Calculated properties

MnAg$_{3}$ [Pm$\bar{3}$m] (on the lattice of MnPt3) was studied in r²SCAN, where its c$_{12}$ equals 181.9 GPa, its c$_{44}$ equals 87.85 GPa, its largest single-site spin moment (m$_{max}$) equals 4.199 μB and its VRH Poisson's ratio equals 0.385. Au4TeSeS6 [P1] was studied in HSE12, where its energy at which optical absorption first reaches 10 per micrometre equals 2.393 eV, its reflectance R at λ = 589 nm equals 30.74 %, its refractive index n (λ = 589 nm) equals 3.488, its extinction coefficient k at 589 nm equals 0.039, its refractive index n (λ = 193 nm) equals 2.070 and its extinction coefficient k at 193 nm equals 1.536. Within HSEsol, Cs2UCl6 [P-3m1] (remark: doubtful) is found to have a calculated band gap of 0.00 eV. In the lab, Cs2UCl6 (P-3m1) shows an optical gap of 3.17 eV (single crystal, UV absorption at 200-400 nm). ordered Sc$_{0.2}$In$_{0.4}$Ga$_{0.4}$N [Imm2] was studied in r²SCAN, where its lowest optical phonon frequency at Γ (imaginary shown as negative) equals 78.11 cm^-1.